First-principles data

Formula  Symmetry  System  Method  Remark  Result  observed
BeCdHgS3  Cm, no. 8  -  DFT-PBEsol  -  volume 20.7 Å³ per atom  -
Au2Cs3I  Immm, no. 71  -  vdW-DF3-opt1  -  energy of formation -0.78 eV per atom  -
Sr3InO  Pm-3m  -  DFT-r2SCAN  -  volume 28.2 Å³ per atom  -
Mg2STe  R3m, no. 160  -  PET-OMAD-S (machine-learned potential)  without LO-TO splitting  top optical phonon 362 cm⁻¹  -
PtAl6Ge2  P-62m  -  PET-OMAD-S (machine-learned potential)  -  energy of formation -0.26 eV per atom  -
CuBC4N4  P-43m  -1.6% biaxial strain in the (001) plane  r2SCAN+D4  without LO-TO splitting  top optical phonon 2322 cm⁻¹  -
CuNa4O2RbSe  P4/mmm, no. 123  -  DFT-PBEsol  -  hole mass (harmonic mean over directions) 1.503 m_e; shear modulus (Hill average) 15.80 GPa; Young's modulus (Hill average) 40.99 GPa; elastic constant C11 56.75 GPa; elastic constant C12 22.05 GPa  -
AlInSb2  P3m1, no. 156  biaxially strained by -2.25% in the (0001) plane  PET-OMat-S (machine-learned potential)  -  energy relative to the unstrained cell 10.25 meV/atom; mean in-plane stress, positive in tension -2.260 GPa  -
BiKSSe  R3m, no. 160  -  DFT-PBEsol  -  volume 28.1 Å³ per atom  -
Bi3SbSe2Te4  Pm  -  r2SCAN+D3(BJ)  -  mean electron mass 0.11 electron masses  -
AlGeO3  P-31m, no. 162  -  DSH+SOC  -  calculated band gap 6.70 eV  -
ScGe (scandium monogermanide)  Cmcm, no. 63  -  DFT (LDA)  -  density of states within about 0.2 eV of the Fermi level 0.498 states/eV per atom; mean Fermi velocity 4.488 10⁵ m/s  -
NaAg2AlF6  Fm-3m  -  PBEsol+D3(BJ)  -  calculated smallest direct gap 2.428 eV  -
GaHf2Li  Fm-3m, no. 225  -  DFT-PBEsol  -  density of states within about 0.2 eV of the Fermi level 0.485 states/eV per atom; mean Fermi velocity 3.457 10⁵ m/s; shear modulus (Hill average) 40.32 GPa; Young's modulus (Hill average) 107.2 GPa; elastic constant C11 124.7 GPa; elastic constant C12 95.04 GPa  -
AgGe2IrMg4  P-6m2, no. 187  -  DFT-r2SCAN  -  volume 18.1 Å³ per atom  -
GaInN8Sc6  R3m, no. 160  -  DFT-PBEsol  doubtful  mean electronic relative permittivity 10.57; mean lattice thermal conductivity at 300 K 8.963 W/(m K); lattice thermal conductivity across the c axis at 300 K 10.31 W/(m K); lattice thermal conductivity along the c axis at 300 K 6.263 W/(m K); mean lattice thermal conductivity at 300 K with a single isotope of each element 8.982 W/(m K); long-wavelength refractive index (mean over directions) 3.251  -
AlGa4N6Y  P3m1, no. 156  -  DFT-HSE06  doubtful: it includes the strain energy of another functional's geometry  energy of formation -0.76 eV per atom  -
AuClCs2  Fm-3m, no. 225  -  PET-OMat-S (machine-learned potential)  -  energy of formation -1.18 eV per atom  -
Ge9Pb  I-4m2, no. 119  -  DFT-r2SCAN  -  calculated band gap 0.00 eV  -
Cl6Cs2FrI3  C2/m, no. 12  -  DFT-r2SCAN  -  lattice constant a 17.03 Å; lattice constant b 6.387 Å; lattice constant c 8.466 Å; density 4.080 g/cm³; mean distance to the nearest neighbour 2.838 Å; β of the conventional cell 106.9 °  -
CaNiSi  P4/nmm  -  OFR2  -  density of states within about 0.2 eV of the Fermi level 0.645 states/eV per atom  -
BaPtZn  P63/mmc  -  DFT-HSE06  -  calculated band gap 0.00 eV  -
TaPd2  Immm  -2.25% biaxial strain in the (100) plane  DFT-HSE06  -  calculated band gap 0.00 eV  -
L12 Fe3Ga  Pm-3m, no. 221  biaxially strained by +2% in the (001) plane  DFT (LDA)  -  lowest optical phonon at the zone centre (negative if imaginary) 180.6 cm⁻¹  -
AsGa3InP3  Amm2, no. 38  -0.5% uniaxial deformation along [001]  DFT-PBEsol  -  energy relative to the unstrained cell 0.137 meV/atom; uniaxial stress, positive in tension -0.397 GPa  -
hexagonal cadmium selenide  -  -  DFT-r2SCAN  doubtful  static permittivity 9.8  static permittivity = 10 (labelled high frequency)
AgAuCaGe2  I-4m2, no. 119  -  BLYP  -  density of states within about 0.2 eV of the Fermi level 0.329 states/eV per atom  -
Nb3Pb  Cmcm, no. 63  -  DFT-HSE06  -  volume 19.2 Å³ per atom  Nb3Pb (Pm-3n): volume = 18.30 Å³/atom (diffraction)
HLuSeTe  Pm, no. 6  -  rVV10  -  volume 26.2 Å³ per atom  -
CuLiMg2O8V2  Amm2, no. 38  -  DFT-PBEsol  -  energy of formation -2.34 eV per atom  -
HgS2Sn  P-3m1, no. 164  -  PBEsol0  -  calculated band gap 1.29 eV  -
Sc6YGaO12  R-3  -  DFT-HSE06  -  energy of formation -3.49 eV per atom  -